Simulation summary

ilmenite-type LiTaO3 was studied in DFT (PBEsol) (remark: doubtful: it includes the strain energy of another functional's geometry), where its ΔE_f equals -2.69 eV per atom. In the lab, LiTaO3 (hexagonal, R3c) shows a formation enthalpy of -1419.2 kJ/mol (298 K). La2MgZn intermetallic (P4/mmm) was studied in DFT (PBEsol), where its N(E) within ~0.4 eV of E_F equals 0.991 states/eV per atom. The (100) surface of NaGeNO (Pca2_1) (11.2 Å thick film) was studied in DFT (PBE), where its calculated bandgap equals 2.29 eV. The (11-20) surface of lithium niobium bismuth oxide (Li2NbBiO6) (R-3) (10.5 Å thick film) was studied in PBE0@PBE, where its calculated smallest direct gap equals 2.981 eV. Within r2SCAN meta-GGA, the (110) surface of lithium rhodium arsenide (LiRh2As) (Fm-3m) (6.2 Å thick film) is found to have a vacuum work function of 3.80 eV. Within optB88-vdW, a neutral Lu vacancy defect in Li2LuIn intermetallic (Fm-3m) (32-atom supercell, elemental reference states) is found to have an E_f of 0.21 eV. The (010) surface of BiSbSTe2 (Cm) (6.3 Å thick film) was studied in PET-OMAD-S (machine-learned potential), where its surface energy σ equals 0.41 J/m^2. marcasite-type RuSb2 (Pnnm) was studied in DFT (PBEsol) (remark: doubtful: it includes the strain energy of another functional's geometry), where its ΔE_f equals -0.24 eV per atom. Experimentally, it has a formation enthalpy of -50.39 kJ/mol (powder, high-temperature direct synthesis calorimetry). GaAl3Sb2As2 (Pm) was studied in r2SCAN meta-GGA, where its ΔE_f equals -0.38 eV per atom. The (010) surface of tantalum vanadium hydride (TaVH) (Cm) (8.0 Å thick film) was studied in WC, where its vacuum work function equals 3.23 eV. Within optB88-vdW, the (11-20) surface of SrHfSbBi (R3m) (6.4 Å thick film) is found to have a vacuum work function of 3.72 eV. Within DFT (PBE), MoSeTe (Cm) (remark: doubtful: it includes the strain energy of another functional's geometry) is found to have a ΔE_f of -0.43 eV per atom. Within DFT (PBE), ruthenium nickel silicide (RuNiSi4) (P4/mmm) (remark: without LO-TO splitting) is found to have a maximum zone-center phonon frequency (no LO-TO splitting) of 377 cm^-1. Within PW91, the (100) surface of GeSc2SeTe3 (Imm2) (5.7 Å thick film) is found to have a calculated bandgap of 0.73 eV. A (0001) slab of aluminum nitride (AlN) (~15 Å thick, outermost Al replaced by In) was studied in HSE06@PBE, where its ionization potential equals 3.33 eV. An ultrathin sheet of herzenbergite (SnS) (number of layers: 3) was studied in DFT-LDA (remark: doubtful), where its calculated smallest direct gap equals 1.146 eV. In experiments on bulk SnS (orthorhombic, Pnma), the smallest direct gap is 1.3 eV (approximate). A neutral Al vacancy defect (site 3 of 5) in WMoAl10 intermetallic (P312) (36-atom supercell) was studied in DFT (PBE) (remark: doubtful: the average over energy may be far from the value at the Fermi level itself, and can even change the other way), where its N(E) within ~0.4 eV of E_F equals 0.284 states/eV per atom. WMoS2Te2 (P-6m2) ((0001) biaxial strain ε_∥ = -1.6%, ordered-cell indexing) was studied in rVV10, where its lattice constant a equals 3.344 Å and its c-axis lattice parameter equals 13.44 Å. Within DFT (PBE), a (0001) slab of rhodium sulfide (Rh2S3) (film thickness ~8 Å) (remark: doubtful) is found to have a geometric thickness (center to center of the outermost atoms) of 6.593 Å. yttrium scandium aluminum nitride (YSc2AlN4) (P2/m) was studied in DFT (PBE), where its ΔE_f equals -1.51 eV per atom. Within HSE06@PBE, the (100) surface of lithium silver chloride (LiAg3Cl4) (C2/m) (12.8 Å thick film) is found to have a calculated smallest direct gap of 3.081 eV. Sn4Se7S (P3m1) was studied in PET-OMAD-S+D3(BJ) (machine-learned potential) (remark: doubtful: it relaxed to a cell whose proportions differ from the given one's by over 8%), where its average volume per atom equals 23.1 A^3/atom. Within HSE06 hybrid DFT, NaH4PO5 (P2_1/m) is found to have a calculated bandgap of 7.33 eV. hexagonal Na3Sb was studied in r2SCAN meta-GGA, where its ΔE_f equals -0.58 eV per atom. Measurements on it find a formation enthalpy of -219.5 kJ/mol (298 K).